compound; symmetry; system; experiment; theory; calculated E_g^dir [eV]
LuLaO3; P3m1, trigonal; -; LuLaO3 (Pnma): optical gap = 5.6 eV (at an unstated temperature, on a single crystal); DFT-r2SCAN; 4.837
Na2KS3; Amm2; +2.25% uniaxial strain along [100]; -; DFT-PBE; 1.581
Zn2SSe; P-4m2, tetragonal; (001) in-plane biaxial strain of +1%; -; DFT-PBE; 1.460
InAuCs2Cl6; Pmn2_1, orthorhombic; at a pressure of 8 GPa; -; HSE06@PBE; 2.419
layered hexagonal AlN; P63/mmc; at 10 GPa; AlN (F-43m): smallest direct gap = 5.93 eV (film, spectroscopic ellipsometry); GW (G0W0@PBE); 5.341
TiGe2O6; C2; -; -; PBE0; 6.889
Zn5C2Te; P-62m, hexagonal; (0001) in-plane biaxial strain of -3%; -; HSE03; 1.052
BaSb2Te4; -; two-dimensional crystal; -; PBE0@PBE; 2.289
calcite LuBO3; R-3c, rhombohedral; -; -; HSEsol; 7.215
Zn6S5Se; P3m1, trigonal; -; -; DFT-PBEsol; 1.574
ZnCd2CaO4; P3m1, trigonal; -; -; PBE+D3(BJ); 0.661
high-temperature clinoenstatite (MgSiO3); -; -; MgSiO3 (enstatite, Pbca): band gap = 8.8 eV (300 K, normal-incidence specular reflectance); PBE+D3; 4.615
Al2GaInO6; Cm, monoclinic; -; -; DFT-r2SCAN; 3.776
GeSi2; P3m1, trigonal; [0001] axis strained uniaxially by -2%; -; r2SCANh; 1.681
GeSiN2O; P2_1, monoclinic; (100) in-plane biaxial strain of +1%; -; DFT-PBE; 3.490
SiGeO4; Cmmm, orthorhombic; -; -; DFT-HSE06; 4.975